compound, symmetry, case, method, remark, result, measured
Ca2PtH4, I4/mmm, -, BEEF-vdW, without LO-TO splitting, highest zone-center phonon frequency 2007 cm-1, -
Ti4MoCu3, P4/mmm, -, DFT (r2SCAN), -, lowest optical phonon at the zone centre (negative if imaginary) 68.21 cm⁻¹, -
HfFe2Pd9, P-3m1, -, HISS, not the ground state, calculated band gap 0.0 eV, -
Sn3SiS4Te4, P1, -, DFT (LDA), -, volume 29 Å³/atom, -
VW, Fd-3m, 2 + 2 superlattice, hybrid DFT (HSE06), -, density of states within about 0.4 eV of the Fermi level 0.796 states/eV per atom, -
LiCdPTe4, I-4, "[110] axis strained by -2.4%, remaining dimensions unchanged", hybrid DFT (HSE06), -, lowest optical phonon at the zone centre (negative if imaginary) 27.64 cm⁻¹, -
AgCu2AsSe4, I-42m, -, DFT-PBEsol, -, density of states within about 0.2 eV of the Fermi level 0.204 states/eV per atom; shear modulus (Hill average) 19.97 GPa; Young's modulus (Hill average) 54.51 GPa; elastic constant C11 85.70 GPa; elastic constant C12 62.76 GPa; elastic constant C13 58.24 GPa, -
Ga2STe2, Imm2, -, DFT (r2SCAN), -, static dielectric constant 11, -
Mn2Ge, P63/mmc, -0.5% biaxial strain in the (0001) plane, rev-vdW-DF2, -, volume 12 Å³/atom, -
RbCsBr2, R-3m, -, DFT-PBEsol, without LO-TO splitting, highest zone-center phonon frequency 84 cm-1, -
SrCu2O2, I41/amd, "[001] axis strained by +2%, remaining dimensions unchanged", B1WC, -, calculated band gap 3.1 eV, unstrained SrCu2O2 (I41/amd): band gap = 3.3 eV (298 K)
TiMoN2, I41/amd, lattice fixed to that of TiNbN2, HSEsol, -, calculated band gap 0.0 eV, -
LaScS3, Cmcm, -, DFT-PBEsol, doubtful, static dielectric constant 22, -
tetragonal tungstic oxide, P4/nmm, -, AM05, -, volume 14 Å³/atom, volume = 13.83 Å³/atom (diffraction)
CaCoPtO6, P312, -, DFT-PBEsol, -, formation energy -1.2 eV/atom, -
NaIrTe2, P-3m1, -, SevenNet-0 (machine-learned potential), -, elastic constant C44 10.90 GPa; Poisson's ratio (Hill average) 0.371; longitudinal speed of sound in a polycrystal 2.987 km/s; transverse speed of sound in a polycrystal 1.355 km/s; elastic Debye temperature 153.4 K, -